Simulation summary

When Li₃Ir₄Ga₈ (Pm3̄m) is calculated with r²SCAN, the volume per atom is 14.4 Å³ per atom.
When LiAlSiO4 (I212121) is calculated with GW (G0W0 from r²SCAN), the calculated band gap is 8.56 eV.
We ran r²SCAN on Cu₈Sn₂Se₂S₇ (P1) and found that its magnetization M is 0.00 μB/atom.
We ran r²SCAN on BaTh2Cu6 (P6/mmm) and found that its magnetization M is 0.00 μB/atom.
We ran r²SCAN on GaAl (P3m1) and found that its magnetization M is 0.00 μB/atom.
We ran r²SCAN+rVV10 on the (10-11) surface of LaPt2B (P6222) and found that its surface energy per unit area is 1.68 J m⁻².
When PdTl(211) (Pm3̄m) is calculated with r²SCAN+rVV10, the work function is 4.21 eV.
We ran r²SCAN+rVV10 on PbB₂TeO₆ (R3̄) and found that its density is 5.87 g/cm³, its energy above the convex hull of competing phases is 147 meV/atom and its cohesive energy is 5.36 eV/atom.
We ran VASP (RPBE) on Ir(111) at 200 °C with a lattice strain of +2% and found that its center of the d band is -2.03 eV, its energy of the most favorable exchange with the second layer is 0.00 eV, its adsorption energy (ΔE_ads) for CO is -1.66 eV, its M–CO stretching frequency of atop CO is 511 cm-1 and its ν_C–O (on-top CO) is 2055 cm-1.
We ran GGA-PBE on Th₂CN(101̄4) (R3̄m) and found that its work function is 1.87 eV.
When Cs2NaInBr6:Mo³⁺ at 1 GPa is calculated with our DFT code and PySCF (periodic CASCI), the ²E_g energy level is 1.123 eV, the E_abs(⁴A_2 → ⁴T_2) is 2.321 eV, the Stokes shift energy of the ⁴T_2 level is 0.483 eV and the emission energy is 1.123 eV.
We ran r²SCAN+rVV10 on LiBi₃O₆ (R3) and found that its magnetization M is 0.00 μB/atom.
When TbRh₂Si₂ (I4/mmm) is calculated with r²SCAN, the density is 8.59 g/cm³, the energy above the convex hull of competing phases is -99 meV/atom and the N(EF) is 0.44 per eV per atom.
When silicon with zinc and phosphorus concentrations of 10^17.3 and 10^16 cm⁻³ respectively, grown at 1200 °C under a hydrogen partial pressure of 10^−4 bar and post-annealed at 600 °C is calculated with our DFT code (r²SCAN), the log₁₀(p/cm⁻³) is 17.24, the log10 of the solubility limit in cm⁻³ is 17.40 and the dopant supersaturation is -0.0313 eV.
In the lab, UIrSi3 (I4mm) shows a saturation moment per atom of 0.132 μB (single crystal, in a saturating field, along c, 2 K, magnetisation). When UIrSi₃ (I4mm) is calculated with r²SCAN, the magnetization M is 0.00 μB/atom.
When CsCu3O2 (P-3m1) is calculated with r²SCAN+rVV10, the density is 4.88 g/cm³, the energy above the convex hull of competing phases is 3 meV/atom and the cohesive energy is 3.96 eV/atom.
When InBr (Cmcm) is measured, the formation enthalpy is -175.3 kJ/mol (298.15 K). When InBr (indium(I) bromide) (Fm3̄m) is calculated with r²SCAN, the E_f is -0.71 eV/atom.
When CdZn₄Cl₁₀ (P4₂/n) is calculated with r²SCAN+rVV10, the calculated min. direct gap is 4.17 eV.
We ran r²SCAN on ReB₂ (rhenium diboride) (P6₃/mmc) and found that its volume per atom is 8.9 Å³ per atom.
When the CN-functionalized Si(111) surface strained by −2.3% is calculated with GGA-PBEsol (remark: counted from the hydrogen-terminated face), the surface stress change is -0.375 N/m.
When SrCa₃O₄ (R3̄m) is calculated with r²SCAN, the magnetization M is 0.00 μB/atom.
We ran r²SCAN+rVV10 on ThSnS₃ (Pnma) and found that its magnetization M is 0.00 μB/atom.
We ran r²SCAN+rVV10 on germanium disulfide-II and found that its magnetization M is 0.00 μB/atom.
As measured, VC (Fm-3m) has a volume of 9.14 Å³/atom (diffraction). We ran r²SCAN+rVV10 on rock-salt VC (Fm-3m) and found that its volume per atom is 8.9 Å³ per atom.